Simulation summary

| crystal | space group | case | method | remark | result | experimental value |
|---|---|---|---|---|---|---|
| ordered W0.25Mo0.75Se2 | No. 25 | - | r²SCAN+rVV10 | - | heat of formation -0.7 eV/atom | - |
| ordered Mg0.25Zn0.75O | No. 156 | under uniaxial strain of +4.5% in the [0001] direction, other dimensions fixed | PBEsol | doubtful | mean electronic dielectric constant ε_∞ 4.696 | - |
| InB2N3 | Cmcm | at 4 GPa | rev-vdW-DF2 | - | average volume per atom 10 Å³ per atom | - |
| ordered AlSe0.5S0.5 | No. 160 | - | PBE+D3(BJ) | - | min. optical phonon freq. at Γ (imag. as negative) 73.59 cm⁻¹ | - |
| NbScGe2 | No. 38 | - | PBE+D2 | - | electronic density of states near the Fermi level (within about 0.2 eV) 0.579 states/eV per atom; ⟨v_F⟩ 3.543 10⁵ m/s | - |
| PbCaTiSnO6 | F-43m | - | vdW-DF-C09 | - | heat of formation -2.4 eV/atom | - |
| defect chalcopyrite HgGa2Se4 | I-4 | -0.75% uniaxial strain along [001] | LDA | - | computed bandgap 0.9 eV | unstrained HgGa2Se4 (I-4): band gap 1.95 eV |
| S | P3221 | - | SCAN | - | directionally averaged hole effective mass (harmonic mean) 0.799 m0 | - |
| rhombohedral Sb | - | +1.5% (11-20) biaxial strain | PBEsol | - | mean in-plane stress (negative in compression) 1.215 GPa | - |
| CoP2O6 | No. 136 | - | PBE+U | - | computed bandgap 1.7 eV | - |
| Rh3O4 | Fd-3m | - | vdW-DF-cx | - | electronic density of states near the Fermi level (within about 0.4 eV) 0.862 states/eV per atom | - |
| karrooite (Ti2MgO5) | No. 63 | - | AM05 | - | heat of formation -3.1 eV/atom | formation enthalpy -3.251 eV/atom (298 K, solution calorimetry) |
| CoRuTa4 | P4/mmm | - | r²SCAN | doubtful: it includes the strain energy of another functional's geometry | heat of formation 0.3 eV/atom | - |
| Ni3LuSr2O7 | No. 25 | - | r²SCAN | - | net spin moment 0.3 Bohr magnetons per atom | - |
| ordered SnS1.25Se0.75 | - | two-dimensional crystal | MS2 | - | computed bandgap 1.3 eV | - |
| AlN | No. 216 | ε_biax = +1.6% in the (001) plane, all other strains zero | r²SCAN | - | strain energy E_s 7.579 meV atom⁻¹; mean in-plane stress (negative in compression) 7.052 GPa | - |
| Mo2SeTe3 | P3m1 | +1.5% biaxial strain in the (0001) plane | HSE06 | - | computed minimum direct band gap 1.072 eV | - |
| rock-salt TiN | - | -1% (001) biaxial strain | PET-MAD-S 1.6 (machine-learned potential) | - | average volume per atom 9 Å³ per atom | unstrained TiN (Fm-3m): volume 9.51 Å³/atom (diffraction) |
| MnTaB2 | No. 38 | +1.5% (010) biaxial strain | PBEsol | - | electronic density of states near the Fermi level (within about 0.2 eV) 0.526 states/eV per atom; ⟨v_F⟩ 3.035 10⁵ m/s; spin polarization near E_F 34.90 %; largest local magnetic moment (spin contribution) 1.778 μ_B; strain energy E_s 6.416 meV atom⁻¹; mean in-plane stress (negative in compression) 7.305 GPa | - |
| ordered PdNi3Ge3.5Si0.5 | No. 6 | -1% (001) biaxial strain | r²SCAN | - | longest Ni–X distance (X = first-shell neighbor) 2.869 Å; strain along the (001) plane normal 1.119 % | - |
| PtRbCsCl6 | No. 216 | under 8 GPa | GW (G0W0 from PBE) | - | computed bandgap 3.2 eV | - |
| B1 SrS | - | +2% axial strain in the [001] direction | PET-MAD-S 1.6 (machine-learned potential) | without LO-TO splitting | top zone-centre optical mode 194 cm⁻¹ | unstrained SrS (Fm-3m): zone-centre TO phonon 185 cm⁻¹ |
| CuNbZrLi | No. 25 | - | PBE | - | electronic density of states near the Fermi level (within about 0.2 eV) 0.821 states/eV per atom | - |
| Zr5MgBa4O15 | No. 65 | - | BLYP | doubtful: it includes the strain energy of another functional's geometry | heat of formation -3.4 eV/atom | - |